Computed values

Within HSE06+D3, CdAsO2Br in P1 is found to have a volume of 18.8 Å³/atom.
Within DFT (PBE), Ni2S5 in P21 is found to have a volume of 26.2 Å³/atom.
Within r2SCAN meta-GGA, Cr2Nb2Si2N7 in P-3m1 is found to have a volume of 10.2 Å³/atom.
NaH2BCO5 in P-1 was studied in r²SCAN+rVV10, where its volume equals 9.5 Å³/atom.
thallium(I) chloride (TlCl) in Cmcm was studied in r²SCAN+rVV10, where its volume equals 29.4 Å³/atom. Experiment gives TlCl (Pm-3m) a volume of 29.68 Å³/atom (diffraction).
PI4Cl3 in P21/m was studied in r²SCAN+D4, where its volume equals 44.2 Å³/atom.
Tl2PtCl6 in Fm-3m was studied in r²SCAN+rVV10, where its volume equals 25.3 Å³/atom. In the lab, Tl2PtCl6 (Fm-3m) shows a volume of 25.79 Å³/atom (diffraction).
LaAuSn in P63mc was studied in r2SCAN meta-GGA, where its volume equals 26.4 Å³/atom.